Calculated properties

With DFT (PBEsol), we obtain for BaZnBiH [P3m1, No. 156] an average volume per atom of 24 Å³/atom.
With DD-r2SCANH, we obtain for AsNO [Cc, No. 9] (fixed PNO cell) a calculated smallest direct gap of 6.231 eV.
Calculations on CaNi2Pd2Ga6 [Amm2, No. 38] with HSE06 hybrid DFT yield a DOS near EF (about ±0.4 eV) of 0.298 states/eV per atom.
Calculations on Sc2Zr3Co2 [C2/m, No. 12] with DFT-LDA yield a calculated energy gap of 0.0 eV.
With WC, we obtain for NaHg [R-3m, No. 166] a DOS near EF (about ±0.2 eV) of 0.430 states/eV per atom and a mean magnitude of the group velocity on the Fermi surface of 9.436 10⁵ m/s.
With HSE06 hybrid DFT, we obtain for Nb2Co2GaBi [I-42d, No. 122] a compression modulus of 172 GPa.
Calculations on sodium niobate (NaNbO3) [Pm-3m, No. 221] with PBEsol+SOC yield a calculated smallest direct gap of 2.308 eV. When NaNbO3 (Pbcm) is measured, the smallest direct gap is 4.45 eV (295 K, spectroscopic ellipsometry).
Calculations on In2ZrBr6 [R-3] with HSE06 hybrid DFT yield a calculated smallest direct gap of 3.051 eV.